HfLaO6Ta (Pna21)
functional: DFT-r2SCAN
formation enthalpy: -3.6 eV atom⁻¹

FeMn3 (Pmmm)
functional: r2SCAN+DMFT at 600 K with a fixed double counting, paramagnetic, from the conductivity under 0.5 eV
plasma energy ħω_p from σ_1(ω) below 0.5 eV in dynamical mean-field theory: 4.67 eV

ScHf3C4 (Pm-3m)
functional: DFT-r2SCAN
formation enthalpy: -0.9 eV atom⁻¹

ordered InAs0.75P0.25 (Pmm2)
functional: DD-r2SCANH with spin-orbit coupling
calculated bandgap energy: 0.6 eV

BeSb2Sn (I-42d)
functional: HSE06+D3
calculated bandgap energy: 0.5 eV

AlFeRuV (F-43m)
functional: DFT-HSE06
calculated bandgap energy: 0.8 eV

GaS (R3m), carriers: electrons
functional: PBEsol, with HSE06's band energies
acoustic phonon contribution to electron resistivity (to the nearest 5%): 15 %
HSE06 electron DOS effective mass: 1.25 m₀

(310)-oriented MgO4Sc2 surface (Fd-3m)
functional: DFT-r2SCAN
specific surface energy: 1.6 J m⁻²

HN4NiSc4 (Immm)
functional: DFT-r2SCAN
total magnetic moment per atom: 0.0 μB per atom

Be4C5N10Zn (P42/mmc)
functional: r2SCANh, of the electrons alone, at long wavelengths
optical anisotropy Δn: 0.259
refractive index n: 1.654

GeIn2N4Zn (I-4)
functional: r2SCAN+rVV10, quasi-harmonic to first order
direction-averaged linear expansion coefficient α_L(300 K) computed with the r2SCAN functional: 4.1 ppm/K
mean linear CTE (300–1000 K, r2SCAN): 5.5 ppm/K
average Grüneisen parameter at 300 K (r2SCAN): 0.85
r2SCAN thermal pressure coefficient at 300 K: 1.97 MPa/K

O3SrTe (P21/c)
functional: r2SCANh
formation enthalpy: -2.1 eV atom⁻¹

CsCuO (Cmcm), temperature: 900, bands: hse06, carriers: electrons, doping: 19
functional: phonons at Γ and the response to a field (r2SCAN+U)
static dielectric constant ε_s (AMSET input): 8.9
polar phonon effective energy ħω_eff: 16 meV

MgN4Ti3 (Pm-3m)
functional: DFT-r2SCAN
mass density: 4.88 g/cm³
decomposition energy ΔE_d (compound minus competing phases): 8 meV atom⁻¹
electronic density of states at the Fermi level N(E_F): 0.24 per eV per atom

O7P2Ti (Pc), start: r²SCAN
functional: GW (G₀W₀@r2SCAN)
calculated bandgap energy: 6.5 eV

anatase O2Ti
functional: HSE06+D3
calculated bandgap energy: 3.7 eV
lab value: band gap 3.2 eV (anatase)